Calculated properties

At the HSEsol level, cubic VN shows a calculated minimum vertical gap between the valence and conduction bands of 1.18 eV. At the r2SCAN+D3 level, cubic In2CdS4 shows a calculated band-gap energy of 1.85 eV. When it is measured, the band gap is 2.35 eV (single crystal, room-temperature optical absorption). According to LDA, β-CrK2O4 has a heat of formation of -2.26 eV per atom. Measurements on it find a formation enthalpy of -1403.7 kJ/mol (298 K). According to PBE+D3, InGdBa2Se5 (Cmc2_1) has a heat of formation of -1.68 eV per atom. At the revPBE+D3 level, cubic CoKF3 shows a volume per atom of 14.0 Å³/atom. In the lab, it shows a volume of 13.49 Å³/atom (diffraction). At the revPBE+D3 level, cubic SrF2 shows a static dielectric constant of 7.8. When it is measured, the static permittivity is 6.5 (300 K, 500 Hz to 100 GHz). According to GGA-PBEsol, triclinic WCuO4 has a C33 of 185 GPa, a C44 of 72.1 GPa and a C66 of 72.9 GPa. According to rVV10, β-NaFeO2-type ZnGeN2 has a volume per atom of 11.9 Å³/atom. When it is measured, the volume is 11.40 Å³/atom (diffraction).